DFT results

According to PBEsol, GaB4As4Sb [Imm2] has a G_Hill of 88.18 GPa, a Hill-averaged Young's modulus of 209.9 GPa, a Voigt-Reuss-Hill Poisson ratio ν_VRH of 0.190, a Vickers hardness HV from an empirical formula of 13.32 GPa, a polycrystalline longitudinal elastic wave velocity vl of 6.448 km/s and a polycrystalline transverse sound velocity of 3.989 km/s.

At the HISS level, tetragonal CaOs2Al3 [P4/mmm] shows a V/N of 16.4 A^3/atom.

At the HSE06 level, MnAlF5 [Immm] shows a theoretical electronic band gap of 5.82 eV.

According to PBEsol, tetragonal K2CdSnS4 [I-42m] (+0.5% (110) biaxial strain) (remark: without LO-TO splitting) has a highest-frequency Γ mode without LO–TO splitting of 345 cm⁻¹.

According to rigid-ion Morse (force field), tetragonal SrCu2O2 [I41/amd] (remark: doubtful: it relaxed to a cell whose proportions differ from the given one's by over 8%) has a V/N of 13.7 A^3/atom.

At the HSE06+D3(BJ) level, trigonal Hf2SnSSe5 [P3m1] shows a theoretical Eg^dir of 1.685 eV, a hole effective mass mh* harmonically averaged over directions of 0.293 m0, a G_Hill of 28.63 GPa, a Hill-averaged Young's modulus of 70.05 GPa, an elastic stiffness constant C11 of 133.3 GPa and an elastic stiffness constant C12 of 27.98 GPa.

According to vdW-DF3-opt2, rhombohedral Ta2CTe2 [R-3m] has a heat of formation of -0.49 eV atom⁻¹.

At the PBEsol level, triclinic SnSi5C6 [P1] shows a Sn–neighbour distance averaged over the 2 closest atoms of 2.159 Å.

According to MACE-MPA-0 (machine-learned potential), C40 CrSi2 [P6222] (+1.5% uniaxial strain along [11-20]) (remark: without LO-TO splitting) has a highest-frequency Γ mode without LO–TO splitting of 413 cm⁻¹. In the lab, unstrained CrSi2 (P6422) shows a highest zone-centre phonon of 456 cm⁻¹ (single crystal, 295 K, circularly polarised Raman).

According to MACE-MPA-0 (machine-learned potential), WCuAl [Imma] (remark: without LO-TO splitting) has a highest-frequency Γ mode without LO–TO splitting of 503 cm⁻¹.

According to PBEsol, hexagonal SrRhSb [P63/mmc] has a bulk modulus B0 of 67 GPa.

According to PBEsol, rhombohedral Y2In2AlN5 [R-3m] (+4.5% [0001]/[11-20] shear strain) has a static relative permittivity of 40.5.

At the PBEsol level, trigonal BaMg2AsSb [P3m1] shows a heat of formation of -0.85 eV atom⁻¹.

At the PBEsol level, tetragonal TiTaAgAl5 [P4/mmm] shows a bulk modulus B0 of 123 GPa.

At the LDA+SOC level, monoclinic wolframite-type CuWO4 [P2/c] (remark: not the ground state) shows a net magnetic moment μ of 0.14 Bohr magnetons per atom.

According to HSE06, rhombohedral B5Bi2As2Sb [R3m] has a theoretical Eg^dir of 1.103 eV.

At the HSE06 level, Hg2GeTe4 [I-4] shows a heat of formation of -0.19 eV atom⁻¹.

At the PBEsol level, triclinic AgZn2I5 [P1] (remark: doubtful: it relaxed to a cell whose proportions differ from the given one's by over 8%) shows a hole effective mass mh* harmonically averaged over directions of 2.035 m0, a G_Hill of 5.80 GPa, a Hill-averaged Young's modulus of 13.96 GPa, a max. Γ phonon freq. (computed cell) of 208.6 cm⁻¹, a Voigt-Reuss-Hill Poisson ratio ν_VRH of 0.202 and a polycrystalline longitudinal elastic wave velocity vl of 1.770 km/s.

According to HSE06, β-CuAlO2 has a theoretical electronic band gap of 2.17 eV.

At the r2SCAN level, ceria (CeO2) (uniaxially strained by +2.4% along [110]) (remark: without LO-TO splitting) shows a highest-frequency Γ mode without LO–TO splitting of 439 cm⁻¹. As measured, unstrained CeO2 (cubic fluorite, Fm-3m) has a highest zone-centre phonon of 464 cm⁻¹ (ceramic, 300 K, Raman scattering).

At the r2SCAN level, HfTi4Mn [C2/m] (-3.6% biaxial strain in the (001) plane, other dimensions held) shows a D(E) averaged from about 0.2 eV below to about 0.2 eV above EF of 0.720 states/eV per atom, a strain energy of 46.15 meV atom⁻¹ and an avg. in-plane stress (+ = tension) of -13.34 GPa.

According to LDA, hexagonal Hf3VN4 [P-6m2] has a theoretical electronic band gap of 0.00 eV.

According to PBEsol, tetragonal RhCu2Zn3 [P4/mmm] has a product of resistivity and electron mean free path in the ab plane of 9.682 10⁻¹⁶ Ω m², a ρλ product along [001] of 10.37 10⁻¹⁶ Ω m², a Voigt-Reuss-Hill Poisson ratio ν_VRH of 0.348, a polycrystalline longitudinal elastic wave velocity vl of 4.855 km/s, a polycrystalline transverse sound velocity of 2.345 km/s and an elastic Debye temperature θD of 337.1 K.

At the WC level, trigonal MgPb2SSe2 [P-3m1] shows an electron effective mass of 0.24 m0.